Simulation summary

In experiments on CaCN2 (R-3m), the highest zone-centre phonon is 2031 cm⁻¹ (powder, IR absorption). We ran r²SCAN+rVV10 on CaCN2 in R-3m (remark: without LO-TO splitting) and found that its highest optical phonon frequency at Γ is 2073 1/cm. When Sr2PbSe3 in P-3m1 is calculated with r²SCAN+rVV10 (remark: without LO-TO splitting), the highest optical phonon frequency at Γ is 185 1/cm.